Calculated properties

Crystal	Space group	Case	Method	Result	measured
orthorhombic YO₄N	Pcca, #54	-	r2SCAN+D4	crystallographic density D_x 4.02 g/cc; E_hull (compound itself excluded from the hull) -18 meV/atom	-
orthorhombic SnCu₅La	Pnma, #62	-	r²SCAN	magnetic moment 0.00 μB per atom	-
Ca2SiSe4	Pnma	-	r2SCAN+rVV10	atomic volume 27.9 Å^3/atom	-
Cd4TeS3	R3m	-	r2SCAN+rVV10	elastic shear modulus 15 GPa; elastic modulus (E) 42 GPa	-
trigonal CoAs₂O₆	P3̄1m, #162	-	r2SCAN+rVV10	formation enthalpy -1.38 eV/atom	-
orthorhombic BeZnO₂	Pna2₁, #33	-	r2SCAN+rVV10	elastic shear modulus 88 GPa; elastic modulus (E) 227 GPa	-
cubic CdTb₃₂Po₃₁	Pm3̄m, #221	-	r2SCAN+rVV10	formation enthalpy -1.15 eV/atom	-
tetragonal GaNi₁₄Cr	P4/mmm, #123	-	r²SCAN	incompressibility 200 GPa	-
Y2O3	R-3c	-	r²SCAN	incompressibility 148 GPa	Y2O3 (Ia-3): bulk modulus = 146 GPa (powder, equation of state)
orthorhombic SnIn₂ZnO₆	Ibca, #73	(111) surface plane	band alignment in G0W0 (on r2SCAN's bands)	E_vac − E_VBM at the G0W0 level 8.13 eV	-
tetragonal Ag₂BaGeS₄	I4̄2m, #121	(001) surface plane	the study of adsorption in HSE06+D4 (starting from r2SCAN+rVV10's structures)	ΔE_ads of H (HSE06-D4) 1.12 eV	-
cubic Ir₇Mg₄As₆	Im3̄m, #229	-	r²SCAN	crystallographic density D_x 11.77 g/cc; E_hull (compound itself excluded from the hull) 4 meV/atom; crystal binding energy relative to isolated atoms 4.84 eV/atom; total DOS at the Fermi energy 0.35 per eV per atom	-
kingstonite (Rh₃S₄)	-	(100) surface plane	the study of adsorption in BEEF-vdW (on RPBE's structures)	BEEF-vdW error estimate for E_ads(H) 0.07 eV; BEEF-vdW error estimate for E_ads(S) 0.17 eV; Bayesian error estimate (BEEF-vdW) for the difference in hydrogen and sulfur adsorption energies 0.20 eV	-
pyrochlore Lu2V2O7	Fd-3m	-	r2SCANh	calculated bandgap energy 1.25 eV	-
hexagonal InY₃N₂	P6₃/mmc, #194	-	a search for hops corrected in HSE06 (with a learned potential, which alone relaxed some or all structures)	HSE06-calculated migration energy E_m of Cu_i along the easiest route 0.725 eV	-
tetragonal Tl₂YBa	P4/mmm, #123	-	r2SCAN+rVV10	magnetic moment 0.00 μB per atom	-
triclinic RhLu₇Gd₈O₂₄	P1̄, #2	-	r²SCAN	formation enthalpy -3.56 eV/atom	-
monoclinic Pt₂CuS₄	P2/m, #10	temperature: 300, mass of: Cu, mass: 254.0	Boltzmann equation in r2SCAN, with Cu's mass set to 254	relative coherence contribution to the lattice thermal conductivity at 300 K (BTE, r2SCAN, one element's mass changed) 3.00 %; r2SCAN BTE 4ph share of heat-carrying phonon scattering at T = 300 K with mass substitution on one element 8.0 %; phonon MFP at 50% κ_L accumulation at 300 K from the r2SCAN BTE with the atomic mass of one element modified 60.6 nm; κ_ph,a (300 K, r2SCAN BTE, modified mass for one atomic species) 5.02 W m-1 K-1; b-axis lattice thermal conductivity at 300 K (BTE, r2SCAN) with the atomic mass of one element changed 4.16 W m-1 K-1; phonon thermal conductivity in the c direction at 300 K from the BTE with r2SCAN force constants and one element assigned a different mass 3.75 W m-1 K-1	-
tetragonal Fe₂LiP₂	I4/mmm, #139	-	r²SCAN	calculated bandgap energy 0.00 eV	-
monoclinic N₂S₃O	Cc, #9	-	r2SCAN+rVV10	crystallographic density D_x 2.14 g/cc; E_hull (compound itself excluded from the hull) 386 meV/atom; crystal binding energy relative to isolated atoms 3.51 eV/atom	-
tetragonal ZnCa₂AsN	P4/mmm, #123	-	r2SCAN+rVV10	elastic shear modulus 59 GPa; elastic modulus (E) 141 GPa	-
monoclinic Al₃Au₂Y	C2/m, #12	-	r²SCAN	atomic volume 18.9 Å^3/atom	-
ScMoO4	P-1	-	HSE06	calculated minimum vertical gap between the valence and conduction bands 1.91 eV; calculated band gap with SOC 1.91 eV	-
CuZn2InSe4	I-42m	(110) surface	HSE06, as a correction to r2SCAN+rVV10	HSE06 ionisation potential (IP) 5.80 eV; EA (HSE06) 4.33 eV	-